Simulation summary

RhSbS (space group P2₁3)
functional: SCAN
theoretical band gap: 1.08 eV

ZnCdMgS₃ (space group Cm)
functional: DFT-PBEsol
S-wave velocity of the polycrystalline material: 2.413 km/s
Debye temperature derived from elastic moduli: 288.1 K

Cs3Au2Br (space group P4/mmm)
functional: MACE-MPA-0 (machine-learned potential)
compression modulus: 12 GPa

ZrHgCu₂Se₂Te₂ (space group Fmm2), (100) in-plane biaxial strain of +2%
functional: r2SCAN+D3(BJ)
theoretical band gap: 0.55 eV

ZnMg₃SeTe₃ (space group Cm), (100) in-plane biaxial strain of -1.5%
functional: PET-OMAD-S (machine-learned potential)
wavenumber of the lowest-lying optical phonon at the Brillouin zone centre (negative if imaginary): 32.75 1/cm

Al₃MoY₂ (space group R-3m)
functional: DFT-PBEsol
density of states N(E) averaged over approximately EF ± 0.2 eV: 0.772 states/eV per atom
Hill shear modulus: 60.36 GPa
polycrystalline Young's modulus (Hill): 150.5 GPa
C11: 167.0 GPa
C12: 53.76 GPa
C13: 65.46 GPa

SbBiTeSe₂ (space group Cm)
functional: rVV10
remark: without LO-TO splitting
maximum zone-center phonon frequency (no LO-TO splitting): 168 1/cm
experimental value: SbBiTeSe2 (alloy, R-3m): highest zone-centre phonon 186.6 cm⁻¹ (5 K, Raman)

Hf3Si2 (space group P4/mbm), -2% biaxial strain in the (110) plane
functional: DFT-PBEsol
average volume per atom: 17.1 Å³ per atom

FeCeGe₃ (space group I4mm), +1% [001] uniaxial strain
functional: rSCAN
remark: doubtful: the average over energy may be far from the value at the Fermi level itself, and can even change the other way
density of states N(E) averaged over approximately EF ± 0.2 eV: 0.915 states/eV per atom

Ag3Pt4Zn (space group I4/mmm)
functional: DFT (LDA)
theoretical band gap: 0.00 eV

RbH2PO3S (space group Cm)
functional: TPSS
me*: 0.45 m₀

CdMg₂S₃ (space group Cc)
functional: DFT (LDA)
remark: doubtful: it includes the strain energy of another functional's geometry
mixing enthalpy with respect to F-43m CdS and F-43m MgS: 0.499 meV atom⁻¹

CsPbIrH6 (space group P3m1)
functional: DFT (LDA)
me*: 1.02 m₀

MoLi₃O₃F₃ (space group R3), under 1.5 GPa pressure
functional: PET-OMAD-S (machine-learned potential)
average volume per atom: 10.0 Å³ per atom

AlGa₄BAs₆ (space group P3m1)
functional: DFT-PBEsol
wavenumber of the lowest-lying optical phonon at the Brillouin zone centre (negative if imaginary): 39.46 1/cm

Al₂AuAgO₄ (space group P-6m2)
functional: DFT-r2SCAN
wavenumber of the lowest-lying optical phonon at the Brillouin zone centre (negative if imaginary): 58.11 1/cm
average κL at 300 K: 36.34 W m-1 K-1
lattice thermal conductivity perpendicular to the c axis at 300 K: 41.64 W m-1 K-1
lattice thermal conductivity parallel to c (300 K): 25.76 W m-1 K-1
orientation-averaged phonon thermal conductivity at 300 K for isotopically pure material: 36.60 W m-1 K-1

Ta3MoW4 (space group P4/mmm)
functional: DFT (LDA)
formation energy from the elements: -0.11 eV/atom

SbNbO4 (space group P21/c)
functional: DFT-PBEsol
average high-frequency dielectric constant: 6.165
directionally averaged long-wavelength refractive index: 2.483
experimental value: SbNbO4 (stibiocolumbite, Pna21): refractive index 2.44 (at 589 nm, middle principal value)

Zr₂HfSiO₈ (space group I-42m), under 20 GPa pressure
functional: r2SCAN+D3(BJ)-ATM
average high-frequency dielectric constant: 4.511
directionally averaged long-wavelength refractive index: 2.124
extraordinary minus ordinary refractive index: -0.063

SnNi₄Lu (space group F-43m)
functional: DFT-HSE06
theoretical band gap: 0.00 eV

HgNaKF₆ (space group P312)
functional: SOGGA
average volume per atom: 18.0 Å³ per atom

Cu₂Ca (space group Imma)
functional: DFT-PBEsol
average volume per atom: 17.7 Å³ per atom

AgCaGe (space group P6₃/mmc)
functional: DFT-HSE06
remark: doubtful: it includes the strain energy of another functional's geometry
formation energy from the elements: -0.40 eV/atom

Au₇Ge (space group Fm-3m)
functional: MACE-MPA-0 (machine-learned potential)
polycrystalline P-wave velocity: 2.796 km/s
S-wave velocity of the polycrystalline material: 0.713 km/s
Debye temperature derived from elastic moduli: 92.11 K